First-principles data

ordered ZnZr0.5Ti0.5N2 (#6), (010) surface plane; HSE06, with the vacuum from r2SCAN+rVV10; ionisation potential at the HSE06 level: 4.58 eV; depth of the HSE06 conduction band edge below the vacuum level at the most stable surface: 1.99 eV
Be2InF7 (P21), (001) surface, against: InP; HSE06, with the vacuum from r2SCAN+rVV10; ionisation potential at the HSE06 level: 11.87 eV; E_vac − E_C (HSE06): 3.53 eV
ScAlCO (#156), (11-20) surface plane; HSE06, with the vacuum from r2SCAN+rVV10; ionisation potential at the HSE06 level: 4.55 eV; E_vac − E_C (HSE06): 2.47 eV
Zn2BeTe3 (#44), (100) surface plane; HSE06, with the vacuum from r2SCAN; ionisation potential at the HSE06 level: 5.60 eV; E_vac − E_C (HSE06): 2.83 eV
AuAlI4 (#82), (100) surface plane; HSE06, with the vacuum from r2SCAN+rVV10; ionisation potential at the HSE06 level: 6.31 eV; E_vac − E_C (HSE06): 2.89 eV
Li5Pb2Cl13 (#2), (10-2) surface plane; HSE06, with the vacuum from r2SCAN+rVV10; ionisation potential at the HSE06 level: 8.25 eV; E_vac − E_C (HSE06): 5.87 eV
Ga2AlI5 (#14), (010) surface plane, against: Si; HSE06, with the vacuum from r2SCAN; ionisation potential at the HSE06 level: 6.30 eV; E_vac − E_C (HSE06): 2.82 eV
UO3 (Pm-3m), (100) surface; HSE06, with the vacuum from r2SCAN+rVV10; ionisation potential at the HSE06 level: 7.93 eV; depth of the HSE06 conduction band edge below the vacuum level at the most stable surface: 4.68 eV
CuAu-ordered CuAlSe2, (001) surface plane; HSE06, with the vacuum from r2SCAN+rVV10; ionisation potential at the HSE06 level: 5.29 eV; depth of the HSE06 conduction band edge below the vacuum level at the most stable surface: 3.19 eV
Tl2WSe4 (#21), (001) surface plane; HSE06, with the vacuum from r2SCAN+rVV10; ionisation potential at the HSE06 level: 5.41 eV; depth of the HSE06 conduction band edge below the vacuum level at the most stable surface: 4.10 eV
Bi2ThO4S (R-3m), (10-14) surface, against: water; HSE06, with the vacuum from r2SCAN+rVV10; ionisation potential at the HSE06 level: 5.71 eV; E_vac − E_C (HSE06): 2.67 eV
GaP, (110) surface plane; HSE06, with the vacuum from r2SCAN+rVV10; ionisation potential at the HSE06 level: 5.74 eV; E_vac − E_C (HSE06): 3.49 eV [lab value: ionisation energy 6.01 eV ((110) face), electron affinity 3.74 eV ((110) face, photoemission ionisation energy less the band gap)]
alpha-GeS, (100) surface plane; HSE06, with the vacuum from r2SCAN+rVV10; ionisation potential at the HSE06 level: 5.11 eV; depth of the HSE06 conduction band edge below the vacuum level at the most stable surface: 3.40 eV [lab value: GeS (Pnma): electron affinity 4.11 eV (photoemission ionisation energy minus band gap); GeS (orthorhombic (GeS-type, Pnma)): ionisation energy 5.7 eV (photoemission)]
CuAlGeSe4 (#82), (100) surface plane; HSE06, with the vacuum from r2SCAN+rVV10; ionisation potential at the HSE06 level: 6.56 eV; depth of the HSE06 conduction band edge below the vacuum level at the most stable surface: 4.51 eV
TaS2Cl2 (#2), (001) surface plane; HSE06, with the vacuum from r2SCAN+rVV10; ionisation potential at the HSE06 level: 5.83 eV; depth of the HSE06 conduction band edge below the vacuum level at the most stable surface: 3.43 eV
ZnNiSb2F16 (#2), (001) surface plane; HSE06, with the vacuum from r2SCAN+rVV10; ionisation potential at the HSE06 level: 12.36 eV; E_vac − E_C (HSE06): 9.25 eV
Cu2GaAlO4 (C2/m), (10-1) surface; HSE06, with the vacuum from r2SCAN; ionisation potential at the HSE06 level: 5.78 eV; E_vac − E_C (HSE06): 2.84 eV
PaON (#129), (101) surface plane; HSE06, with the vacuum from r2SCAN+rVV10; ionisation potential at the HSE06 level: 5.80 eV; depth of the HSE06 conduction band edge below the vacuum level at the most stable surface: 2.89 eV
stannite Cu2ZnSiTe4 (I-42m), (001) surface, against: TiO2; HSE06, with the vacuum from r2SCAN+rVV10; ionisation potential at the HSE06 level: 4.77 eV; E_vac − E_C (HSE06): 3.74 eV
ordered Ga0.5Al0.5P (#160), (11-20) surface plane; HSE06, with the vacuum from r2SCAN+rVV10; ionisation potential at the HSE06 level: 5.97 eV; depth of the HSE06 conduction band edge below the vacuum level at the most stable surface: 3.77 eV
TlInO2Cl2 (#13), (010) surface plane; HSE06, with the vacuum from r2SCAN+rVV10; ionisation potential at the HSE06 level: 8.54 eV; depth of the HSE06 conduction band edge below the vacuum level at the most stable surface: 5.86 eV
chalcopyrite CdGeAs2, (110) surface plane; HSE06, with the vacuum from r2SCAN+rVV10; ionisation potential at the HSE06 level: 5.09 eV; depth of the HSE06 conduction band edge below the vacuum level at the most stable surface: 4.38 eV
Na2RaSrAs2 (#129), (001) surface plane; HSE06, with the vacuum from r2SCAN+rVV10; ionisation potential at the HSE06 level: 1.84 eV; E_vac − E_C (HSE06): 0.81 eV
CuTaO3 (#167), (10-14) surface plane; HSE06, with the vacuum from r2SCAN+rVV10; ionisation potential at the HSE06 level: 6.02 eV; depth of the HSE06 conduction band edge below the vacuum level at the most stable surface: 3.91 eV
ilmenite-type TlSbO3 (#148), (0001) surface plane; HSE06, with the vacuum from r2SCAN+rVV10; ionisation potential at the HSE06 level: 5.42 eV; E_vac − E_C (HSE06): 2.16 eV
CsLuO2 (P21/m), (001) surface; HSE06, with the vacuum from r2SCAN; ionisation potential at the HSE06 level: 2.24 eV; E_vac − E_C (HSE06): -0.45 eV
Na2PdCl6 (#14), (101) surface plane; HSE06, with the vacuum from r2SCAN+rVV10; ionisation potential at the HSE06 level: 8.18 eV; depth of the HSE06 conduction band edge below the vacuum level at the most stable surface: 5.36 eV
Li2PbCl6 (#162), (0001) surface plane; HSE06, with the vacuum from r2SCAN+rVV10; ionisation potential at the HSE06 level: 8.97 eV; E_vac − E_C (HSE06): 6.24 eV
TlOCl (#59), (001) surface plane; HSE06, with the vacuum from r2SCAN+rVV10; ionisation potential at the HSE06 level: 8.33 eV; depth of the HSE06 conduction band edge below the vacuum level at the most stable surface: 6.37 eV
TlSbF8 (#2), (1-10) surface plane; HSE06, with the vacuum from r2SCAN+rVV10; ionisation potential at the HSE06 level: 11.57 eV; E_vac − E_C (HSE06): 6.45 eV
YOCl (P4/nmm), (001) surface; HSE06, with the vacuum from r2SCAN+rVV10; ionisation potential at the HSE06 level: 8.30 eV; depth of the HSE06 conduction band edge below the vacuum level at the most stable surface: 1.92 eV
BiNbO3Cl2 (#12), (001) surface plane; HSE06, with the vacuum from r2SCAN+rVV10; ionisation potential at the HSE06 level: 7.75 eV; depth of the HSE06 conduction band edge below the vacuum level at the most stable surface: 5.62 eV